DFT results

We ran DFT-r2SCAN on MnCuAs [Pnma] and found that its mean atomic volume is 15.2 Å³/atom. When Fe₂PtO₅ [C2/c] is calculated with r2SCAN+U, the mean atomic volume is 10.7 Å³/atom. We ran DFT-r2SCAN on UCo [I213] and found that its mean atomic volume is 15.3 Å³/atom. Experimentally, UCo (I213) has a volume of 16.05 Å³/atom (diffraction). When BaSn4 [Cmcm] is calculated with DFT-r2SCAN, the mean atomic volume is 30.7 Å³/atom. We ran r2SCAN+rVV10 on Ge2SeS [Pmn21] and found that its mean atomic volume is 22.4 Å³/atom. When TlSn2Br5 [I4/mcm] is calculated with r2SCAN+rVV10, the mean atomic volume is 30.6 Å³/atom. When BaMo3Te3 [P63/m] is calculated with r2SCAN+rVV10, the mean atomic volume is 25.9 Å³/atom. We ran r2SCANh on LaAsS3 [Pna21] and found that its mean atomic volume is 23.9 Å³/atom. When MgSn₄Te₅ [I4/m] is calculated with r2SCAN+rVV10, the mean atomic volume is 30.7 Å³/atom. When SiS₂ [I4̄2d] is calculated with DFT-HSE06, the mean atomic volume is 44.7 Å³/atom. Experiment gives SiS2 (Ibam) a volume of 24.96 Å³/atom (diffraction). We ran DFT-HSE06 on hexagonal CdSe and found that its mean atomic volume is 29.0 Å³/atom. In experiments on it, the volume is 28.05 Å³/atom (diffraction). When Rb₇Th₂Se₈ [P1̄] is calculated with DFT-r2SCAN, the mean atomic volume is 39.0 Å³/atom. We ran DFT-r2SCAN on Pb₇Mn₂Si₆O₂₁ [P1̄] and found that its mean atomic volume is 14.7 Å³/atom. We ran r2SCAN+rVV10 on YInTe₄ [I4/mcm] and found that its mean atomic volume is 32.6 Å³/atom. When SbB₃O₆ [C2] is calculated with DFT-r2SCAN, the mean atomic volume is 11.1 Å³/atom. We ran HSE06+D3 on As2Se2S [R-3m] and found that its mean atomic volume is 20.8 Å³/atom.